LaZrO2 in P3, No. 143 / DFT-r2SCAN / atomic volume: 17 A^3/atom
Cu3CdSbS5 in Pmn2_1, No. 31 / r²SCAN+rVV10 / atomic volume: 20 A^3/atom
Mn2Au3Si in P2_1/m, No. 11 / DFT-r2SCAN / atomic volume: 16 A^3/atom
SrLaFeMoO6 in P2_1, No. 4 / r²SCAN+U / atomic volume: 13 A^3/atom
andalusite-type Al2GeO5 / r²SCAN+U / atomic volume: 11 A^3/atom
MgMoF8 in P21 / r²SCAN+rVV10 / atomic volume: 13 A^3/atom
BaNb2Co2As4 in P-6m2, No. 187 / DFT-r2SCAN / atomic volume: 21 A^3/atom
Th5Pt4Cd in Pmmm, No. 47 / DFT-r2SCAN / atomic volume: 26 A^3/atom
BaScF in P4mm / DFT-r2SCAN / atomic volume: 30 A^3/atom
MgMn2CSb in P4/mmm, No. 123 / DFT-r2SCAN / atomic volume: 15 A^3/atom
PtHfTeSe6 in P2_1/m, No. 11 / r²SCAN+rVV10 / atomic volume: 25 A^3/atom
NaAgSc2Se4 in R-3m, No. 166 / DFT-r2SCAN / atomic volume: 22 A^3/atom
MgHfZn2 in Fm-3m / DFT-r2SCAN / atomic volume: 17 A^3/atom
ferric fluoride (FeF3) in P4_12_12, No. 92 / r²SCAN+U / atomic volume: 15 A^3/atom [observed: FeF3 (R-3c): volume 12.98 Å³/atom (diffraction)]
Ta2ReSi in P42/nbc / DFT-r2SCAN / atomic volume: 16 A^3/atom
Au2Hf2O5 in P2_1/c, No. 14 / DFT-r2SCAN / atomic volume: 13 A^3/atom